First-principles data

PBEsol run on Ti2MgN3 (P-3m1) finished: calculated band gap = 0.00 eV
r2SCANh run on MoTa6PdLa8O32 (P1) finished: calculated band gap = 2.20 eV
r2SCAN run on AlBeCuO3 (R-3m) finished: calculated band gap = 2.64 eV
HSE06 run on Cu2LiAsSe4 (I-4) finished: calculated band gap = 0.90 eV
HSE06 run on Cd12Hg2GdLiS16 (Cm) finished: calculated band gap = 2.17 eV
r2SCANh run on Ba3NF3 (P21/m) finished: calculated band gap = 2.17 eV
r2SCAN+rVV10 run on Y3SrSi4 (Imm2) finished: calculated band gap = 0.00 eV
DD-RSH-CAM with spin-orbit coupling run on Ag2Sr2SeSF2 (R3m) finished: calculated band gap = 2.94 eV
G0W0 with spin-orbit coupling run on Cs2AsTe3 (P21/c) finished: calculated band gap = 1.74 eV
HSE06 run on MgAg2GeS4 (I-42m) finished: calculated band gap = 2.00 eV
HSE06 run on BeHgF4 (P21/c) finished: calculated band gap = 4.68 eV
HSE06 run on Pr3SbSe3 (R3c) (remark: 4f levels left out) finished: calculated band gap = 0.90 eV
HSE06 run on Ba6Ti3Te2O18 (Imm2) finished: calculated band gap = 4.39 eV
HSE06 run on ReCu2Br6 (P21/c) finished: calculated band gap = 1.82 eV
G0W0 with spin-orbit coupling run on ZnIn2Se4 (Fd-3m) finished: calculated band gap = 1.16 eV [observed: ZnIn2Se4 (defect chalcopyrite, I-4): band gap 1.82 eV (298 K)]
HSE06 run on SrGeO4H2 (Fdd2) finished: calculated band gap = 5.68 eV
G0W0 with spin-orbit coupling run on Bi2MoO6 (Pca21) finished: calculated band gap = 3.62 eV [observed: optical gap 2.77 eV (indirect-gap Tauc analysis, UV-Vis DRS Tauc plot)]
r2SCAN+D4 run on GaYSe2 (R-3m) finished: calculated band gap = 1.05 eV
HSE06 run on CdRb2Cl4 (I4/mmm) finished: calculated band gap = 4.57 eV
r2SCAN run on Zn2MgRb2Si2H10 (C2/m) finished: calculated band gap = 2.31 eV
r2SCAN run on SnCuKTe2 (Pnma) finished: calculated band gap = 0.69 eV
r2SCAN run on WNb5Ca4CsO20 (P-1) finished: calculated band gap = 1.83 eV
r2SCAN+rVV10 run on BaAl2Te4 (P4/nbm) finished: calculated band gap = 1.93 eV
HSE06 run on AlGa2N3 (P-4m2) finished: calculated band gap = 3.20 eV [observed: AlGa2N3 (alloy, P63mc): band gap 4.09 eV (film, photoluminescence peak)]
HSE06 run on SiO2 (I-43m) finished: calculated band gap = 7.49 eV [observed: SiO2 (phase not stated): band gap 9.0 eV (300 K)]
HSE06 run on ScAl7O12 (R3) finished: calculated band gap = 7.41 eV
HSE06 run on CuLuO2 (R-3m) finished: calculated band gap = 3.88 eV
r2SCAN+rVV10 run on Ni3GeTe2 (P63/mmc) finished: calculated band gap = 0.00 eV
HSE06 run on HfO2 (Pbca) finished: calculated band gap = 5.68 eV [observed: HfO2 (phase not stated): band gap 5.78 eV]
r2SCAN run on Ti9O17 (C2/m) finished: calculated band gap = 0.00 eV
DD-r2SCANH with spin-orbit coupling run on Al4Zn4Mg3Cu5LiSe16 (P1) finished: calculated band gap = 2.23 eV
r2SCAN run on ZnSc2SbBr (R-3m), NM calculation finished: calculated band gap = 0.00 eV